## In2Ga2Se3Te [P3m1], neutral Ga-on-In antisite (site 1 of 4), 48-atom cell, from the pure elements
SevenNet-l3i5+D3(BJ) (machine-learned potential) results
formation enthalpy: -0.22 eV

## ZnTe [F-43m], C substituting for Zn, 1 in 16
HSE results
ΔE$_{sub}$: 6.28 eV

## Ca$_6$NiSb$_2$ [P$\bar{6}$2m, no. 189]
r²SCAN results
density of electronic states g(E) within roughly 0.4 eV on either side of the Fermi level: 0.553 states/eV per atom

## Zr$_2$PdH$_2$(100) surface [I4/mmm, no. 139], slab thickness = 9.5 Å
r²SCAN results
surface energy: 1.80 J m-2

## InGa$_3$Al$_8$As$_{12}$ [Cm, no. 8]
SCAN results
remark: doubtful: it includes the strain energy of another functional's geometry
mixing enthalpy with respect to Imm2 InAl$_2$As$_3$ and Imm2 GaAl$_2$As$_3$: 2.053 meV atom⁻¹

## MgRh$_2$Ni(100) surface [I$\bar{4}$m2, no. 119], slab thickness = 5.6 Å
HSE results
E$_{vac}$ − E$_F$: 4.37 eV

## SnAg2BeTe4 [I-42m, #121], (100) surface plane, 12.1 Å thin film
HSE results
remark: doubtful: it includes the strain energy of another functional's geometry
surface energy: 0.42 J m-2

## CaRhSi(101) surface [P4/nmm, no. 129], slab thickness = 14.0 Å
r²SCAN results
⟨d$_{NN}$⟩: 2.550 Å
z$_{max}$ − z$_{min}$ of the slab's atomic positions: 13.50 Å
minimum distance between any two atoms: 2.301 Å

## TaNbWMo [Cmm2], neutral Nb vacancy, 36-atom cell
OFR2 results
density of electronic states g(E) within roughly 0.4 eV on either side of the Fermi level: 0.761 states/eV per atom

## IrPd$_2$Te$_6$(10$\bar{1}$0) surface [P$\bar{3}$1m, no. 162], slab thickness = 12.3 Å
GGA-PBEsol results
density of electronic states g(E) within roughly 0.2 eV on either side of the Fermi level: 0.582 states/eV per atom

## beta-ZnMoO$_4$, W$_{\mathrm{Mo}}$, substitution level 1/4
HSE results
theoretical maximum bandgap in the neighbourhood of the Fermi energy: 3.689 eV
theoretical highest occupied to lowest unoccupied eigenvalue gap: 3.689 eV
lab value: ZnMoO4 (P2/c): optical gap = 3.17 eV (at an unstated temperature, by optical absorption, on a powder of microcrystals)

## Ba3SrNb2O9 [P-3m1], Au substituting for Nb, 1 in 4
HSE results
theoretical maximum bandgap in the neighbourhood of the Fermi energy: 3.594 eV
theoretical highest occupied to lowest unoccupied eigenvalue gap: 3.594 eV

## Bi$_2$O$_2$Te [I4/mmm, no. 139], H$_{\mathrm{O}}$, with 10% hydrogen
HSE results
density of electronic states g(E) within roughly 0.4 eV on either side of the Fermi level: 0.173 states/eV per atom

## V$_4$W$_3$Mn(110) surface [P4/mmm, no. 123], slab thickness = 8.5 Å
r²SCAN results
E$_{vac}$ − E$_F$: 4.81 eV

## BaCu2Si [P63/mmc], (10-10) surface, 10.7 Å film
MGGAC results
density of electronic states g(E) within roughly 0.2 eV on either side of the Fermi level: 0.335 states/eV per atom

## W$_4$STe$_7$ [Pm, no. 6], Se$_{\mathrm{Te}}$ (site 6 of 7), substitution level 1/14
GW (G0W0 from PBEsol) results
theoretical maximum bandgap in the neighbourhood of the Fermi energy: 0.932 eV
theoretical highest occupied to lowest unoccupied eigenvalue gap: 0.932 eV

## MgScPd$_5$Pt [I2$_1$2$_1$2$_1$, no. 24]
r²SCAN results
atomic volume: 15.4 A^3/atom

## Ti$_4$PtZn, (101)-oriented slab, ~9 Å thick
HSE03 results
theoretical band gap E$_g$: 0.00 eV

## Sc6ZrSe8 [I4/mmm], neutral Se vacancy (5-fold site), 30-atom cell
optPBE-vdW results
density of electronic states g(E) within roughly 0.4 eV on either side of the Fermi level: 0.575 states/eV per atom

## L21 TiPd$_2$Al, Hf$_{\mathrm{Ti}}$, substitution level 1/8
GGA-PBEsol results
ΔE$_{sub}$: -0.18 eV

## CrAsTe [Pca2$_1$, no. 29]
PET-OMat-S (machine-learned potential) results
remark: without LO-TO splitting
maximum zone-center phonon frequency (no LO-TO splitting): 242 cm-1

## ZrSnS4 [C2/c]
LDA results
theoretical E$_g$ (direct): 0.883 eV

## Hf$_3$Zr$_4$N$_7$ [R3, no. 146], neutral V$_{\mathrm{Zr}}$ (site 2 of 2), pure-element reservoirs, 28-atom supercell
mBEEF results
remark: doubtful: it includes the strain energy of another functional's geometry
formation enthalpy: 1.65 eV

## Mg3Cd3S4Te2 [P3m1], Se substituting for Te (next to 1 Cd and 3 Mg), 1 in 8
GGA-PBEsol results
ΔE$_{sub}$: -0.89 eV

## D019 Ti3In [P63/mmc]
OFR2 results
density of electronic states g(E) within roughly 0.4 eV on either side of the Fermi level: 1.189 states/eV per atom

## NiAuIn2 [P-3m1], (10-10) surface, 14.4 Å film
BEEF-vdW results
E$_{vac}$ − E$_F$: 4.16 eV

## TlGaSe$_2$(100) surface [I4/mcm, no. 140], slab thickness = 11.9 Å
MS1 results
remark: doubtful: it includes the strain energy of another functional's geometry
surface energy: 0.14 J m-2

## Ti$_4$BiN$_2$S [P$\bar{6}$m2, no. 187], Sn$_{\mathrm{Ti}}$ (site 1 of 2), substitution level 1/16
r2SCAN-L results
remark: doubtful: it includes the strain energy of another functional's geometry
ΔE$_{sub}$: 5.88 eV

## SrCuBi [P63/mmc], Cd substituting for Cu, 1 in 8
HSE results
theoretical highest occupied to lowest unoccupied eigenvalue gap: 0.000 eV

## RhCo$_3$Pt$_2$(10$\bar{1}$0) surface [P$\bar{3}$m1, no. 164], slab thickness = 9.2 Å
r²SCAN results
net magnetization: 1.28 Bohr magnetons per atom

## Y$_3$CuSnS$_7$ [P6$_3$, no. 173]
PBE0 results
theoretical maximum bandgap in the neighbourhood of the Fermi energy: 3.345 eV
theoretical highest occupied to lowest unoccupied eigenvalue gap: 3.345 eV

## ZrTa$_3$C$_4$ [Pmmm, no. 47], neutral V$_{\mathrm{Ta}}$ (site 2 of 2), 32-atom supercell
N12 results
density of electronic states g(E) within roughly 0.4 eV on either side of the Fermi level: 0.265 states/eV per atom